Simulation summary

According to an optimally tuned hybrid with spin-orbit coupling, elpasolite Cs2LiYCl6 (Fm-3m) has a calculated energy gap of 8.5 eV. As measured, Cs2LiYCl6 (Fm-3m) has a band gap of 7.5 eV (estimate from optical spectroscopy).
At the r²SCAN+rVV10 level, tetragonal AgReO4 (#88) shows a bulk modulus K of 56 GPa. In experiments on it, the bulk modulus is 31 GPa.
According to r2SCAN, Zr5N3 (C2/c) has a formation energy per atom of -1.5 eV per atom.
According to PBEsol, orthorhombic CoIn2 (#70) has a shear modulus G of 35 GPa and a Young's modulus (Y) of 94 GPa.
At the r2SCAN level, the (110) surface of cubic Rh2ZnSi (#225) shows a carbon adsorption energy calculated with the r²SCAN functional of 3.067 eV, an energy of adsorption of CH3 (r²SCAN meta-GGA) of 0.79 eV and a r²SCAN adsorption energy difference ΔE_C − ΔE_CH3 of 2.28 eV.
At the HSE06 with spin-orbit coupling level, monoclinic Ag2CdSnS4 (#6) shows a minimum direct gap minus fundamental gap from HSE06 with spin-orbit coupling of 0.00 eV and an Eg(HSE06) − Eg(HSE06+SOC) of 0.00 eV.
At the HSE06 level, rhombohedral Ba4PbO6 (#167) shows a calculated energy gap of 3.3 eV.
At the optB86b-vdW level, tetragonal Nb3S2 (#139) shows a calculated energy gap of 0.0 eV.
According to r²SCAN+rVV10, monoclinic Cu2ZnSnTe2Se2 (#5) has a calculated Eg (direct) of 0.07 eV.
At the HSE06 level, cubic ordered In0.75Al0.25Sb (#215) shows a calculated energy gap of 0.8 eV.
According to G0W0 with spin-orbit coupling, monoclinic Sn2Te5 (#12) has a calculated energy gap of 0.4 eV.
According to r²SCAN+rVV10, a neutral O monovacancy in trigonal BaAg2MnV2O8 (#147) (oxygen chemical potential at its upper limit) has an E_f of 4.4 eV.
At the r2SCAN level, hexagonal BiInO2 (#194) shows a shear modulus G of 42 GPa and a Young's modulus (Y) of 114 GPa.
According to a fit to the RPA's screening (on r²SCAN's bands), RhAsTe (P213) has an inverse screening length of 1.36 Å⁻¹.
According to the study of a defect (r²SCAN, against HSE06's band edges), a Co atom occupying a Sn lattice site in orthorhombic Ti7Sn3O20 (#65) has a formation energy of the defect with the Fermi level at mid-gap, under growth conditions that favour it of 0.77 eV.
According to r2SCAN, a neutral vanadium monovacancy in tetragonal Sr3LaV3O10 (#123) has a vacancy-induced change in total magnetic moment of -2.05 Bohr magnetons.